Simulation summary

HISS run on CuLaZr(001) slab in Cmcm, orthorhombic, slab thickness = 12.3 Å finished: workfunction = 3.5 eV
PBEsol run on delafossite AgAlO2 in R-3m, Te substituting for Ag, 25% Te finished: reflectance at 589 nm = 24.48 %, n at 589 nm = 2.938, extinction coefficient κ (λ = 589 nm) = 0.229, n at 193 nm = 1.492, extinction coefficient κ (λ = 193 nm) = 1.062
r2SCAN+D3(BJ) run on F₈MgO₂V₂ in C2/m, monoclinic finished: calculated Eg^dir = 3.791 eV
r2SCAN+rVV10 run on Co₂Ni₃RuTa₂ in Amm2, orthorhombic finished: calculated VBM–CBM gap = 0.0 eV
HSE06 run on Ge₇Mo₃SiTi in Pm, monoclinic finished: average DOS within approximately ±0.4 eV of the Fermi level = 0.303 states/eV per atom
HSE06 run on O₃PbZr in Amm2, orthorhombic finished: volume = 15 Å³/atom [experimental value: volume 14.36 Å³/atom (diffraction)]
PBEsol run on CoF₆In in R-3, rhombohedral, neutral point defect In_Co, supercell size: 32 atoms finished: average DOS within approximately ±0.4 eV of the Fermi level = 0.365 states/eV per atom, spin polarisation in the vicinity of the Fermi level = -97.19 %, total spin magnetic moment of the cell = 12 Bohr magnetons, highest spin moment of any atom = 3.083 Bohr magnetons
r2SCAN run on Cu₂Sn₃(0001) slab in R-3c, rhombohedral, slab thickness = 5.2 Å finished: surface energy σ = 0.8 J/m2
r2SCAN+D3(BJ)-ATM run on CuHfZn in P31m, trigonal, point defect In_Zn, on 1 of 9 sublattice sites finished: substitution energy = 0.1 eV
HSE06 run on ordered Sr₁.₅Ca₁.₅Sn₅ in C2, monoclinic finished: average DOS within approximately ±0.4 eV of the Fermi level = 0.336 states/eV per atom, alloy formation enthalpy from the Cmcm parent compounds Sr₃Sn₅ and Ca₃Sn₅ = 14.33 meV/atom
r2SCAN run on BaCuNiO₅Y in P4mm, tetragonal, neutral point defect V_Y, 36-atom cell, μi = μi(pure element) finished: defect formation enthalpy ΔHf = 11.1 eV
r2SCAN run on Br₃Cu₂Rb in Cmcm, orthorhombic, neutral point defect V_Br (5-fold site), supercell size: 24 atoms finished: total spin magnetic moment of the cell = 1 Bohr magnetons, highest spin moment of any atom = 0.126 Bohr magnetons